Crystal; Symmetry; Functional; Compression modulus [GPa]; expt.
trigonal Al3O2Sc9; P-3m1, No. 164; r²SCAN; 91; -
Cd6PdO8; Fm-3m; r2SCAN+rVV10; 141; -
triclinic Cd8Cu15S16Sn8Te16Ti; P1, No. 1; r2SCAN+rVV10; 58; -
monoclinic tin(II) oxalate (SnC2O4); C2/c, No. 15; r2SCAN+rVV10; 21; -
monoclinic Cu13Ge2; C2/m, No. 12; r²SCAN; 154; -
orthorhombic ClO4Tm3; Cmcm, No. 63; r2SCAN+rVV10; 127; -
rocksalt thorium monosulfide; -; r²SCAN; 124; bulk modulus = 145 GPa (high-pressure X-ray diffraction)
Ca2CdAs2; Cm; r2SCAN+rVV10; 52; -
cubic B3Ca4N6Na; Im-3m, No. 229; r²SCAN; 91; -
monoclinic Li8MoO24Ta7; Cm, No. 8; r²SCAN; 79; -
BaAu2In2; Pnma; r²SCAN; 59; -
orthorhombic CdMg2Pd4Tl; Pbam, No. 55; r²SCAN; 108; -